DFT results

Within DFT-LDA, Ni substituting for Pt in CoPtGe4 [R-3m] (1 in 4) (remark: doubtful: it includes the strain energy of another functional's geometry) is found to have a substitution energy of 0.41 eV. Within r2SCAN meta-GGA, the (100) surface of ordered AlP$_{0.4}$Sb$_{0.6}$ [I$\bar{4}$m2, tetragonal] (film 4.2 angstroms in thickness) is found to have an ionization energy of 5.19 eV. Within r2SCAN meta-GGA, scheelite-type IO$_4$Rb is found to have a volume of 18.9 Å³/atom. When it is measured, the volume is 19.04 Å³/atom (diffraction). ordered YSe$_{1.5}$S$_{0.5}$ [P1, triclinic] was studied in r²SCAN+D3(BJ)-ATM, where its volume equals 25.3 Å³/atom. Within rMS-RPBEl, a (010) thin film of calcium yttrium telluride (CaY$_2$Te$_3$) (~9 Å thick) is found to have a computed band gap of 0.00 eV. Within PET-MAD-S 1.6 (machine-learned potential), the (110) surface of intermetallic Mg$_3$Y$_2$ [P4/mmm, tetragonal] (film 7.9 angstroms in thickness) is found to have a surface energy of 0.93 J/m2. Within HSE06 hybrid DFT, K4Ca4As3P [I4mm] is found to have a computed band gap of 2.12 eV. As$_2$Sb$_2$Se$_2$Te [Pm, monoclinic] was studied in rVV10, where its mean distance from Te to its 6 nearest neighbours equals 3.170 Å and its mean distance from Se to its 6 nearest neighbours equals 3.124 Å. Ca on the In site in delafossite AgInO$_2$ [R$\bar{3}$m, rhombohedral] (1/7 substitution) was studied in r2SCAN meta-GGA, where its lattice constant a equals 3.308 Å, its lattice constant c equals 18.85 Å, its mean distance from the doped site to its 6 nearest neighbours equals 2.319 Å and its change in volume per atom equals 0.914 %. Within HSE06 hybrid DFT, Mn on the Nb site (site 1 of 2) in niobium nickel antimonide (Nb$_3$Ni$_5$Sb$_5$) [C2, monoclinic] (1/6 substitution) (remark: doubtful: the moment doesn't fit the electron count, so bands are partly filled on this k-mesh) is found to have a computed gap between filled and empty levels of 0.000 eV, a net spin moment of the cell of 3 μB and a largest spin moment on one atom of 4.169 μB. The (11$\bar{2}$0) surface of barium tin telluride (Ba$_2$SnTe$_3$) [P$\bar{3}$m1, trigonal] (film 7.1 angstroms in thickness) was studied in DFT-LDA (remark: doubtful: it includes the strain energy of another functional's geometry), where its surface energy equals 0.67 J/m2. Within PET-OMat-S (machine-learned potential), the (100) surface of AlAsInP [Pmm2, orthorhombic] (film 10.2 angstroms in thickness) is found to have a surface energy of 0.63 J/m2.